DFT results

Crystal  Symmetry  System  Method  Mean atomic volume [Å³/atom]  measured
Y₆NiI₁₀  P1̄  -0.75% uniaxial strain parallel to [001]  PET-OMat-S (machine-learned potential)  38.3  unstrained Y6NiI10 (P-1): volume 36.06 Å³/atom (293 K, diffraction)
SnPtS₄  C2/m  -  PET-MAD-S 1.6+D3(BJ) (machine-learned potential)  20.9  -